Calculated properties

Task: estimate the DFT (r2SCAN) result for tetragonal Au$_{4}$CuBi$_{4}$ [#121].
Answer: volume 24.1 Å³/atom

Q: What does DFT (LDA) give for triclinic SnC$_{2}$N$_{2}$Te$_{2}$ [#2]?
A: The hole mass (harmonic mean over directions) is 0.426 m_e.

Q: What does DFT-PBEsol give for hexagonal EuCuAs [#189]?
A: The calculated band gap is 0.00 eV.
In experiments on EuCuAs (hexagonal BeZrSi-type, P63/mmc), the band gap is 0 eV (metallic, no gap).

Task: estimate the hybrid DFT (HSE06) result for Ge3Si2 [Imma].
Answer: calculated band gap 1.04 eV
Experimentally, Si0.4Ge0.6 (alloy, amorphous) has an optical gap of 1.53 eV (film, hydrogenated (about 10 at.% H), E04 gap (absorption 10^4 cm-1), photothermal deflection spectroscopy).

Task: estimate the DFT-PBEsol result for orthorhombic SnPbGe$_{4}$Si$_{10}$ [#38] (remark: doubtful: the gap is so narrow that the bands may be inverted).
Answer: hole mass (harmonic mean over directions) 0.137 m_e

Q: What does r2SCAN+D3(BJ)-ATM give for C10H12P2O4 [P-1]?
A: The energy of formation is -0.29 eV/atom.

Task: estimate the PET-MAD-S 1.6 (machine-learned potential) result for Ag2TaPO6 [C2/m] (remark: without LO-TO splitting).
Answer: top optical phonon 1061 cm-1

Q: What does SevenNet-l3i5 (machine-learned potential) give for hexagonal CuCoAl [#189]?
A: The volume is 12.3 Å³/atom.

Task: estimate the DFT-PBEsol result for tetragonal AuAlO$_{2}$ [#122] (at the lattice parameters of AgAlO$_{2}$).
Answer: density of states within about 0.2 eV of the Fermi level 0.437 states/eV per atom

Task: estimate the DFT-PBEsol result for TaPt6Ge [P4/mmm].
Answer: density of states within about 0.2 eV of the Fermi level 0.632 states/eV per atom, shear modulus (Hill average) 71.68 GPa, Young's modulus (Hill average) 196.3 GPa, elastic constant C11 345.3 GPa, elastic constant C12 212.8 GPa and elastic constant C13 200.4 GPa

Task: estimate the PET-OMAD-S+D3(BJ) (machine-learned potential) result for monoclinic Hf$_{3}$Si$_{3}$N$_{8}$ [#5].
Answer: volume 11.3 Å³/atom

Q: What does DFT (r2SCAN) give for Li2In2SiS6 [Cc]?
A: The energy of formation is -1.06 eV/atom.

Q: What does DFT (r2SCAN) give for WO2 [I41/amd]?
A: The volume is 10.8 Å³/atom.
Measurements on WO2 (P21/c) find a volume of 11.09 Å³/atom (diffraction).

Q: What does PET-OMat-S (machine-learned potential) give for Hf4InGaN2 [P-6m2]?
A: The bulk modulus is 147 GPa.

Q: What does r2SCAN+rVV10 give for trigonal MoZr$_{2}$Se$_{3}$Te$_{3}$ [#156]?
A: The energy of formation is -0.97 eV/atom.

Task: estimate the DFT-PBEsol result for rhombohedral HfZr$_{2}$Co$_{9}$ [#166] (+2% isotropic strain within the (0001) plane).
Answer: density of states within about 0.4 eV of the Fermi level 1.576 states/eV per atom, energy relative to the unstrained cell 13.46 meV/atom and mean in-plane stress, positive in tension 8.078 GPa

Task: estimate the DFT-PBEsol result for LuCuAl4Ge2 [R-3m].
Answer: lowest optical phonon at the zone centre (negative if imaginary) 71.36 cm⁻¹

Q: What does Stillinger-Weber (force field) give for trigonal Cd$_{5}$ZnS$_{4}$Te$_{2}$ [#156]?
A: The volume is 26.5 Å³/atom.

Task: estimate the DFT-PBEsol result for rhombohedral BaSrTl$_{2}$I$_{6}$ [#146] (uniaxial strain ∥ [0001]: +1.5%) (remark: doubtful).
Answer: mean electron mass 0.95 m_e

Q: What does rev-vdW-DF2 give for ZrNbSe2Te2 [P-3m1]?
A: The volume is 25.2 Å³/atom.

Task: estimate the DFT (LDA) result for hexagonal Hf$_{7}$P$_{3}$ [#186] (remark: doubtful: it includes the strain energy of another functional's geometry).
Answer: energy of formation -0.91 eV/atom

Q: What does PET-OMAD-S (machine-learned potential) give for monoclinic Ta$_{2}$NbW$_{2}$Si$_{4}$ [#12]?
A: The bulk modulus is 182 GPa.

Task: estimate the hybrid DFT (HSE06) result for trigonal BaMgAg$_{2}$V$_{2}$O$_{8}$ [#147] (uniaxial [0001] strain of +1.6%, laterally clamped).
Answer: calculated smallest direct gap 4.655 eV

Task: estimate the DFT (r2SCAN) result for tetragonal Ru$_{4}$Cu [#87] (sheared by +1.8% between the [100] and [001] axes).
Answer: calculated band gap 0.00 eV